First-principles data

| compound | symmetry | system | theory | remark | result | measured |
|---|---|---|---|---|---|---|
| Ag5In3Sb4 | Pmm2 | -1.6% biaxial strain in the (001) plane | MACE-MPA-0 (machine-learned potential) | - | volume 24.2 Å^3/atom | - |
| ordered Ta0.2Nb0.8C | P-6m2 | - | DFT-PBE | - | density of electronic states g(E) within roughly 0.2 eV on either side of the Fermi level 0.810 states/eV per atom | - |
| Ga4P3Bi | P-4m2 | - | SevenNet-l3i5 (machine-learned potential) | - | formation energy from the elements -0.26 eV per atom | - |
| ZrWSi2 | Pmmm | - | DFT (LDA) | - | density of electronic states g(E) within roughly 0.2 eV on either side of the Fermi level 0.550 states/eV per atom; average Fermi velocity 5.442 10⁵ m/s | - |
| ordered Cd0.5Hg0.5Se | P3m1 | uniaxial [1-100] strain of -0.75% | DFT-PBE | - | strain energy Es 0.218 meV atom⁻¹; σ (uniaxial, tension positive) -0.277 GPa | - |
| Fe6GaSn | P4/mmm | pressurized to 10 GPa | DFT-PBE | - | density of electronic states g(E) within roughly 0.2 eV on either side of the Fermi level 0.519 states/eV per atom; DOS spin polarization near EF -61.93 %; maximum atom-resolved spin moment 2.314 μB | - |
| alpha-Ga2O3 | R-3c | under biaxial strain of -1% in the (0001) plane | DFT-PBE | - | strain along the (0001) plane normal 0.716 % | - |
| Hf2TiMoSi2 | P21/m | - | DFT (LDA) | doubtful: it includes the strain energy of another functional's geometry | formation energy from the elements -0.74 eV per atom | - |
| Co3Cu2 | P3m1 | - | PET-OMat-S (machine-learned potential) | - | volume 11.2 Å^3/atom | - |
| CdMnSeTe | Cm | -1.5% uniaxial strain along [100] | SevenNet-l3i5 (machine-learned potential) | - | strain energy Es 0.704 meV atom⁻¹; σ (uniaxial, tension positive) -0.478 GPa | - |
| Au2CuSn | P-6m2 | - | DFT-r2SCAN | - | unit cell dimension a 3.822 Å; unit-cell edge length c 6.274 Å; ρ_calc 12.05 g/cm^3; nearest-neighbor distance averaged over all atoms 2.663 Å | - |
| hawleyite (CdS) | - | - | GW (G0W0@PBE) | - | calculated VBM–CBM gap 2.21 eV | band gap 2.4 eV (sphalerite) |
| zinc-blende GaAs | F-43m | +1.5% uniaxial strain along [110] | bond-order (force field) | without LO-TO splitting | highest phonon wavenumber at q = 0 (without LO–TO splitting) 303 1/cm | unstrained GaAs (F-43m): highest zone-centre phonon 268.2 cm⁻¹ (far-infrared ellipsometry) |
| NiZnGa2 | P-3m1 | - | PET-OMat-S (machine-learned potential) | - | arithmetic mean of the Voigt and Reuss shear moduli 10.39 GPa; isotropic Young's modulus in the Voigt–Reuss–Hill (VRH) scheme 28.62 GPa; C11 44.54 GPa; C12 17.13 GPa; C13 57.10 GPa; C33 154.7 GPa | - |
| Zr2SnPtS8 | C2/m | C2/m configuration, 33% heteroatomic pairs | GFN1-xTB (tight binding) | - | volume 20.6 Å^3/atom | - |
| TiNbC2 | P4/mmm | - | revPBE | - | volume 10.9 Å^3/atom | - |